Calculated properties

formula & space group & system & theory & remark & calculated band gap [eV] & measured \\
\hline
Ca$_{2}$HgNAs & P4/mmm, No. 123 & on the lattice of Ca2HgNSb & DFT-r2SCAN & - & 0.00 & - \\
Rb$_{2}$SnH$_{6}$ & Fm$\bar{3}$m, No. 225 & - & DFT-HSE06 & - & 2.44 & - \\
Cu$_{2}$CdSiSSe$_{3}$ & Cm, No. 8 & +0.8% uniaxial strain along [100] & DFT-HSE06 & - & 1.67 & - \\
ordered In$_{0.5}$Al$_{0.5}$BP$_{2}$ & Pmm2, No. 25 & at 7.5 GPa & r2SCANh & - & 0.90 & - \\
InAl2GaN2Sb2 & Pm & - & DFT-HSE06 & - & 0.00 & - \\
ordered Ge$_{0.75}$Sn$_{0.25}$O$_{2}$ & C2/m, No. 12 & - & DFT-HSE06 & - & 3.26 & - \\
NaSnBr3 & Cmc21 & +0.5% biaxial strain in the (010) plane & DFT-HSE06 & - & 3.01 & - \\
ZrNb & Pm$\bar{3}$m, No. 221 & - & MS2 & - & 0.00 & - \\
RbGe & P$\bar{6}$2m, No. 189 & - & GW (G₀W₀@PBEsol) & - & 2.23 & - \\
FeB & Cmcm, No. 63 & +2.4% biaxial strain in the (001) plane, other dimensions held & DFT-HSE06 & - & 0.00 & unstrained FeB (Pnma): band gap = 0 eV (a metal, no gap) \\
tetragonal BaO2 & I4/mmm & -3% uniaxial strain along [100], other dimensions held & DFT-HSE06 & - & 3.93 & - \\
CaPtPb2O6 & Cmmm & +4.5% uniaxial strain along [100], other dimensions held & DFT-HSE06 & - & 0.00 & - \\
Hf$_{2}$WAg & P4/mmm, No. 123 & - & DFT-HSE06 & - & 0.00 & - \\
ordered AlAs$_{0.25}$Sb$_{0.75}$ & P$\bar{4}$m2, No. 115 & -1% uniaxial strain along [100] & WC & - & 0.76 & - \\
Ga2Al2BAs5 & R3m & - & DD-RSH-CAM+SOC & - & 0.72 & - \\
Re$_{3}$S$_{4}$SeTe & Cm, No. 8 & - & DFT (LDA) & - & 0.00 & - \\
ordered La$_{3}$Al$_{0.5}$In$_{0.5}$C & Fm$\bar{3}$m, No. 225 & - & N12-SX & - & 0.00 & - \\
Nb2PdSi2 & Immm & -0.75% uniaxial strain along [100] & DFT-HSE06 & - & 0.00 & - \\
ordered SnS$_{1.5}$Te$_{0.5}$ & P$\bar{3}$m1, No. 164 & -0.5% biaxial strain in the (0001) plane & DD-r2SCANH & - & 1.27 & - \\
AsSeI & P3m1, No. 156 & - & HSE06+D3(BJ) & - & 1.67 & - \\
Zr$_{2}$PSe$_{2}$ & C2/m, No. 12 & - & HSE06+D3(BJ) & - & 0.00 & - \\
TiSi2-type RuAl$_{2}$ & - & +1.5% uniaxial strain along [010], other dimensions held & evGW0@r2SCAN & - & 1.08 & unstrained RuAl2 (Fddd): band gap = 0.3 eV (polycrystal, 95% dense, Arrhenius fit of resistivity above 500 K) \\
GaGe & P4/nmm, No. 129 & - & HSE12s & - & 0.00 & - \\
Zn$_{2}$PbO$_{4}$ & Fd$\bar{3}$m, No. 227 & on the lattice of Ni2PbO4 & DFT-HSE06 & - & 1.19 & - \\
Ba$_{2}$In$_{3}$Sn & Cm, No. 8 & on the lattice of Sr2In3Sn & DFT-PBEsol & - & 0.00 & - \\
Ru$_{2}$CO & I4$_{1}$/amd, No. 141 & - & HISS & doubtful: it relaxed to a cell whose proportions differ from the given one's by over 8% & 0.00 & - \\
ZrNb$_{2}$W$_{3}$ & P4/mmm, No. 123 & on the lattice of MoNb2W3 & HISS & - & 0.00 & - \\
Mn$_{2}$AlGe & I4mm, No. 107 & +2% uniaxial strain along [110] & DFT-HSE06 & - & 0.00 & - \\
MgZn2Cl6 & C2/m & on the lattice of MgCd2Cl6 & HSE06+D3(BJ) & - & 5.34 & - \\
CoAsS & P2$_{1}$3, No. 198 & - & GLLB-SC & - & 1.24 & CoAsS (cobaltite, Pca21): band gap = 0.6 eV (298 K) \\
InGaAlAs3 & Cm & - & mBEEF & - & 0.97 & - \\
InGa$_{6}$As$_{4}$Sb$_{3}$ & Cm, No. 8 & - & r2SCAN+D3(BJ)-ATM & doubtful: the gap is so narrow that the bands may be crossed or inverted & 0.13 & - \\